β-ZrNI, ε$_{biax}$ = -0.5% in the (0001) plane | PBE+D3(BJ) | average volume per atom 20.5 Å^3/atom
Zr$_{2}$CSn MAX phase, ε$_{biax}$ = +1.5% in the (0001) plane | r2SCAN meta-GGA | average volume per atom 18.5 Å^3/atom
stannite Cu$_{2}$FeSnS$_{4}$, uniaxial [110] strain of +1.5% | DFT-LDA | average volume per atom 18.8 Å^3/atom; vs experimental value: unstrained Cu2FeSnS4 (I-42m): volume = 19.91 Å³/atom (diffraction)
ordered Ge$_{0.7}$Si$_{0.3}$ in R3m, ε$_{biax}$ = +1.6% in the (10$\bar{1}$0) plane | GFN1-xTB (tight binding) | average volume per atom 24.1 Å^3/atom
L21 MnPd$_{2}$Al | DFT (PBEsol) | average volume per atom 14.1 Å^3/atom
3C-AlN | PBE+D3(BJ) | average volume per atom 10.5 Å^3/atom; vs experimental value: AlN (P63mc): volume = 10.43 Å³/atom (diffraction)
Mg$_{2}$CdZnO$_{4}$ in C2/m | DFT (PBEsol) | average volume per atom 10.4 Å^3/atom
CoPdNi2 in R3m | DFT-LDA | average volume per atom 11.2 Å^3/atom
Ta2WMoS8 in Pmm2 | PBE+D3(BJ) | average volume per atom 18.1 Å^3/atom
CrTiN2 in P4/mmm, +3.6% uniaxial strain along [001] | DFT (PBEsol) | average volume per atom 9.2 Å^3/atom
ordered Hf$_{0.5}$Zr$_{0.5}$N in P$\bar{6}$m2 | DFT (PBE) | average volume per atom 11.9 Å^3/atom
Sb in Im-3m | SevenNet-0 (machine-learned potential) | average volume per atom 27.1 Å^3/atom; vs experimental value: Sb (R-3m): volume = 29.99 Å³/atom (78 K, diffraction)
GeSi5N8 in Pm, +1.5% biaxial strain in the (001) plane | DFT (PBEsol) | average volume per atom 11.0 Å^3/atom
LaYNb$_{2}$O$_{8}$ in C2 | MACE-MPA-0+D3(BJ) (machine-learned potential) | average volume per atom 13.3 Å^3/atom
Ba$_{2}$TiZrO$_{6}$ in P4/mmm | MACE-MPA-0+D3(BJ) (machine-learned potential) | average volume per atom 14.0 Å^3/atom
w-BN in P63mc, +1% biaxial strain in the (11-20) plane | PET-OMat-S (machine-learned potential) | average volume per atom 6.1 Å^3/atom; vs experimental value: unstrained BN (F-43m): volume = 5.91 Å³/atom (diffraction)
MnHg$_{2}$Pb$_{2}$ in Fmmm | vdW-DF-C09 | average volume per atom 25.0 Å^3/atom
ordered Ta$_{0.5}$Nb$_{0.5}$P in Imm2, Imm2 ordered phase, 50% dissimilar pairs | r2SCAN meta-GGA | average volume per atom 15.8 Å^3/atom
CdS in P6$_{3}$mc, P = 4.5 GPa | Stillinger-Weber (force field) | average volume per atom 23.2 Å^3/atom; vs experimental value: CdS (F-43m) at ambient pressure: volume = 24.81 Å³/atom (diffraction)
CaTa$_{2}$O$_{6}$ in P4$_{2}$/mnm, ε$_{biax}$ = +2.4% in the (100) plane | CHGNet 0.3.0 (machine-learned potential) | average volume per atom 13.1 Å^3/atom; vs experimental value: unstrained CaTa2O6 (Pnma): volume = 12.41 Å³/atom (diffraction)
cubic Bi$_{2}$Sn$_{2}$O$_{7}$, uniaxial [001] strain of +1% | MACE-MPA-0 (machine-learned potential) | average volume per atom 14.0 Å^3/atom
HfSiO$_{4}$ in Cmmm | optB88-vdW | average volume per atom 10.2 Å^3/atom; vs experimental value: HfSiO4 (I41/amd): volume = 10.73 Å³/atom (diffraction)
TiTa in R$\bar{3}$m | EAM (force field) | average volume per atom 17.7 Å^3/atom
BaPbSn$_{2}$S$_{4}$ in C2/m, ε$_{biax}$ = +1.5% in the (010) plane | MACE-MPA-0 (machine-learned potential) | average volume per atom 28.7 Å^3/atom